First-principles data

crystal & space group & system & theory & remark & result & experiment \\
\hline
Cs$_{4}$Br$_{3}$Cl & No. 229 & - & GGA-PBEsol & - & ρ$_{calc}$ 4.511 g cm⁻³; nearest-neighbor distance averaged over all atoms 3.640 Å; lattice constant a 8.406 Å; mean separation ⟨d⟩ between chlorine and its 8 closest neighbors 3.640 Å; mean separation ⟨d⟩ between bromine and its 8 closest neighbors 3.640 Å & - \\
Au$_{5}$CuSn$_{6}$(10$\bar{1}$0) & No. 164 & film thickness 11.4 Å & GGA-PBE & - & work function 4.26 eV & - \\
Li$_{2}$Zn$_{2}$PAs(11$\bar{2}$0) & No. 160 & film thickness 6.2 Å & r²SCAN & - & CBM depth below vacuum 3.38 eV & - \\
chalcopyrite CdGeP2 & I-42d & - & GGA-PBE & - & calculated band-gap energy 0.61 eV & band gap 1.8 eV \\
Cd3In & R-3m & (10-10) surface, 4.8 Å film & r²SCAN & - & average DOS within approximately ±0.2 eV of the Fermi level 0.376 states/eV per atom & - \\
double perovskite Ba$_{2}$ScNbO$_{6}$ & No. 225 & La at the Ba position, substitution level 1/6 & WC & doubtful: it includes the strain energy of another functional's geometry & substitutional energy 0.22 eV & - \\
rock salt cesium fluoride(110) & - & film thickness 17.1 Å & PBE+D3 & - & specific surface energy 0.46 J/m2 & - \\
Rh2NiPtPb8 & P422 & - & GGA-PBE & - & bulk modulus B$_{0}$ 75 GPa & - \\
InGa$_{2}$As$_{3}$ & No. 8 & - & LDA & - & volume 23.9 Å³/atom & - \\
α-quartz germanium dioxide & No. 152 & N at the O position, substitution level 1/18 & PBE0@PBE & - & calculated gap between the highest occupied and lowest unoccupied levels 3.903 eV; total spin moment m$_{s}$ of the cell 1 μ_B; maximum site-projected spin moment 0.309 μ_B & - \\
NbMo$_{2}$TiN$_{4}$ & No. 10 & - & TPSS & - & average DOS within approximately ±0.4 eV of the Fermi level 0.329 states/eV per atom & - \\
GaAlSb2 & Pm & neutral Ga vacancy (site 1 of 3), 24-atom cell, from the pure elements & r²SCAN & doubtful & E$_{f}$ 2.55 eV & - \\
zinc-blende ZnS & F-43m & (110) surface, 7.6 Å film & LDA & - & calculated direct band gap 2.317 eV & bulk ZnS (sphalerite, F-43m): band gap 3.7 eV (0 K) \\
iron(001) & No. 225 & film thickness 5.5 Å & PET-OMat-S (machine-learned potential) & - & specific surface energy 2.47 J/m2 & Fe (bcc, Im-3m): mean surface energy 2.1 J/m² \\
SiGe & No. 164 & neutral antisite Si on the Ge sublattice, 36-atom cell, Si-rich growth conditions & LDA & doubtful: it includes the strain energy of another functional's geometry & E$_{f}$ 0.15 eV & - \\
TaNbC2 & P-6m2 & (11-20) surface, 7.6 Å film & RPBE & - & work function 3.32 eV & - \\